| crystal | symmetry | system | observed | functional | calculated energy band gap [eV] |
|---|---|---|---|---|---|
| CsPdO6Br | P312 | lattice fixed to that of CsPdO6I | - | DD-RSH-CAM | 4.4 |
| ZrSn2S3Se3 | P3m1 | +1.5% uniaxial strain along [11-20], other dimensions held | - | sX-LDA | 1.0 |
| cubic magnesium peroxide | - | - | MgO2 (Pa-3): optical gap 4.41 eV (nanostructure, UV-Vis absorption) | r2SCAN+D3(BJ)-ATM | 4.7 |
| ordered Ga0.625Al0.375N | R3m | - | - | DD-RSH-CAM | 4.1 |
| chalcopyrite In0.5Ga0.5P | - | - | In0.5Ga0.5P (alloy, F-43m): band gap 1.9 eV (295 K) | HSE06 hybrid DFT | 2.0 |
| radium magnesium fluoride Ra2MgF6 | I4/mmm | - | - | HISS | 9.6 |
| VRuP | F-43m | on the lattice of VRuAs | - | M08-HX | 3.4 |
| GaPSSe3 | P1 | - | - | DSH | 3.0 |
| zinc-blende ZnS | F-43m | +1% biaxial strain in the (111) plane | unstrained ZnS (β, F-43m): band gap 3.54 eV (300 K) | HSE06 hybrid DFT | 3.3 |
| CaFeCoSiP | Imm2 | - | - | optB88-vdW | 0.0 |
| scandium magnesium silicide Sc2MgSi2 | P4/mbm | - | - | HSE06 hybrid DFT | 0.0 |
| L10 VPt | - | (001) biaxial strain, ε = +1% | - | DFT (PBEsol) | 0.0 |